Computed values

compound, space group, system, observed, functional, remark, result
PdO2F, C2221, -1.5% biaxial strain in the (010) plane, -, OFR2, -, calculated energy band gap 0.00 eV
monoclinic C₅H₅ClIN, #11, "uniaxial ε_[001] = -2.25%, ε_⊥ = 0", -, GW (G₀W₀@r2SCAN), -, calculated energy band gap 4.64 eV
tetragonal Sc₂MoO₆, #121, -, -, B3PW91, -, calculated E_g^dir 5.071 eV
cubic Ba₂MoWO₆, #225, -, -, r2SCAN, -, net spin moment 0.20 μB/atom
bcc W, -, "ε_[110] = -0.5%, uniaxial", unstrained W (Im-3m): volume 15.85 Å³/atom (diffraction), PBEsol, -, mean atomic volume 15.7 Å³ per atom
tetragonal Ag₂TlNbO₄, #121, -, -, SCAN, doubtful: it relaxed to a cell whose proportions differ from the given one's by over 8%, mean atomic volume 16.6 Å³ per atom
orthorhombic Sc₂Se₂Te, #71, (001) plane strained biaxially by -0.5%, -, PET-OMat-S (machine-learned potential), -, strain energy 0.502 meV atom⁻¹; average in-plane stress (tensile positive) -0.598 GPa
rhombohedral In₆AlSb₇, #146, -, -, PBEsol, -, C44 18.25 GPa; Poisson's ratio from the Hill-averaged bulk and shear moduli 0.295; empirically estimated Vickers hardness 3.110 GPa; longitudinal sound speed in the polycrystalline material 3.590 km/s; transverse acoustic velocity v_T in polycrystalline form 1.935 km/s; θ_D from elastic constants 198.9 K
monoclinic Pb₂BiTaO₆, #12, -, -, MACE-MPA-0+D3(BJ) (machine-learned potential), without LO-TO splitting, highest phonon wavenumber at q = 0 (without LO–TO splitting) 715 cm^-1
tetragonal Nb₂Co₂SiGe, #115, "ε_[001] = +1.2%, uniaxial", -, r2SCAN, -, strain energy 1.819 meV atom⁻¹; axial stress under uniaxial loading (tensile positive) 3.328 GPa
trigonal Eu₂Ni₃, #164, -, -, PBEsol, -, C13 11.07 GPa; C33 37.13 GPa; C44 8.46 GPa; largest single-site spin moment (m_max) 6.742 μB; Poisson's ratio from the Hill-averaged bulk and shear moduli 0.272
monoclinic CaZrP₂O₈, #12, -, -, r2SCAN0, -, calculated energy band gap 6.78 eV
orthorhombic ThOF₂, #59, -, -, PBEsol, -, calculated E_g^dir 4.535 eV
cubic Cs₂KVBr₆, #225, ferromagnetic order, -, PBEsol, "doubtful: the average over energy may be far from the value at the Fermi level itself, and can even change the other way", density of states N(E) averaged over approximately E_F ± 0.4 eV 0.411 states/eV per atom
In6AlAs6P, R3m, -, -, HSE06, -, mean atomic volume 27.1 Å³ per atom
rhombohedral ZnIn₄P₄Te, #160, -, -, PBEsol, -, directionally averaged hole effective mass (harmonic mean) 0.132 m0